PBEsol+DMFT run on BaPd2O3 [Cmmm] finished: largest lasting moment of a d shell in the paramagnet = 0.000 μB, largest instantaneous moment of a d shell = 0.791 μB
DFT-HSE06 run on Pb3ZrTiSnO9 [Cm], -1% biaxial strain in the (010) plane finished: calculated smallest direct gap = 4.027 eV
AM05 run on zinc blende AlAs [F-43m], biaxially strained by -1% in the (001) plane finished: volume = 22.8 Å³ per atom [measured: unstrained AlAs (F-43m): volume 22.67 Å³/atom (diffraction)]
DFT-r2SCAN run on CuCN [P6mm] finished: lattice constant a = 3.378 Å, lattice constant c = 4.783 Å, density = 3.146 g/cm³, mean distance to the nearest neighbour = 1.378 Å, shortest distance from N to its first shell of neighbours = 1.163 Å, longest distance from N to its first shell of neighbours = 1.163 Å [measured: CuCN (phase not stated): density 2920 kg/m³ (298 K)]
r2SCAN+D3(BJ) run on C46H44N6Se2 [P-1] finished: calculated smallest direct gap = 0.954 eV
rVV10 run on C46H26Br6N8O12 [P-1], pressurized to 1.5 GPa finished: lowest optical phonon at the zone centre (negative if imaginary) = 10.82 cm⁻¹
DFT-r2SCAN run on InAl6P7 [R3m], +2% uniaxial strain along [11-20] finished: hole mass (harmonic mean over directions) = 0.417 m_e, energy relative to the unstrained cell = 3.308 meV/atom, uniaxial stress, positive in tension = 2.490 GPa
DFT-PBEsol run on MnFe2Si [Fm-3m], +1% biaxial strain in the (001) plane finished: density of states within about 0.2 eV of the Fermi level = 0.941 states/eV per atom, mean Fermi velocity = 1.361 10⁵ m/s, spin polarisation near the Fermi level = 97.43 %, largest spin moment on one atom = 2.413 μB, magnetocrystalline anisotropy (positive for an easy axis) = 0.000 meV/atom, magnetocrystalline anisotropy per volume (positive for an easy axis) = 0.002 MJ/m³